Simulation summary

| Crystal | Space group | Case | Method | Remark | Result | expt. |
|---|---|---|---|---|---|---|
| C18H10Br2N2 | P21/c | - | r2SCAN+D3(BJ) | doubtful | conduction-band effective mass 3.85 m0 | - |
| Pt3Cr | I4/mmm | - | r²SCAN | - | magnetic moment per atom 0.71 μ_B/atom | Cr0.25Pt0.75 (Pm-3m): saturation moment per atom 0.63 μB (spontaneous magnetization) |
| HfCsSb | P4/nmm | - | PBEsol+SOC | - | electronic density of states near the Fermi level (within about 0.2 eV) 1.061 states/eV per atom | - |
| InSH | P-6m2 | on the lattice of ScSH | TM | - | electronic density of states near the Fermi level (within about 0.2 eV) 0.267 states/eV per atom; mean Fermi speed 5.116 10⁵ m/s | - |
| Ni4LaCaGe4 | P4/mmm | - | GGA-PBEsol | - | calculated Eg 0.00 eV | - |
| GaScLi2Se2Te2 | P1 | - | r²SCAN | - | hole effective mass mh* harmonically averaged over directions 0.684 m0 | - |
| Pt8Pd2CoMn | I4mm | - | HSE | - | electronic density of states near the Fermi level (within about 0.4 eV) 0.595 states/eV per atom; spin polarisation in the vicinity of the Fermi level 21.40 %; largest local magnetic moment (spin contribution) 4.307 μB | - |
| NbCu2CoAl2 | Pmma | - | r²SCAN | - | mean atomic volume 13.0 Å³ per atom | - |
| SiSe2 (silicon diselenide) | I-42d | - | rev-vdW-DF2 | - | mean atomic volume 25.6 Å³ per atom | SiSe2 (Ibam): volume 28.28 Å³/atom (diffraction) |
| WTi2Si2C5 | R3m | at 2.5 GPa | r²SCAN | - | lattice parameter a 3.167 Å; c-axis length 40.85 Å; D_calc 5.558 g/cc; average distance from each atom to its closest neighbor 1.936 Å; distance from silicon to the closest atom in its first coordination shell 1.872 Å; maximum distance from Si to its first-shell neighbors 1.923 Å | - |
| ordered Bi2S0.5Te2.5 | Cm | - | r2SCAN+D3(BJ) | - | conduction-band effective mass 0.17 m0 | - |
| CaSnBi2O8 | Cmm2 | - | r²SCAN | - | energy relative to the ordered Cmmm structure 8.287 meV atom⁻¹ | - |
| Ga4AgCuNi6 | I4/mmm | (100) plane strained biaxially by +3%, remaining dimensions unchanged | r²SCAN | - | average distance from each atom to its closest neighbor 2.483 Å; distance from silver to the closest atom in its first coordination shell 2.652 Å; maximum distance from Ag to its first-shell neighbors 3.105 Å | - |
| MnO4 | P2/m | FM spin arrangement | rev-vdW-DF2+SOC | - | electronic density of states near the Fermi level (within about 0.4 eV) 0.431 states/eV per atom; largest local magnetic moment (spin contribution) 2.083 μB; highest atom-resolved orbital moment mL in absolute value 0.014 μB | - |
| Sn2TiS6 | P-31m | - | vdW-DF | doubtful: the gap is so narrow that the bands may be crossed or inverted | calculated minimum direct band gap 0.190 eV | - |
| delafossite copper indium oxide | - | -0.5% uniaxial strain parallel to [1-100] | GGA-PBEsol | doubtful | ε(0) 8.7 | - |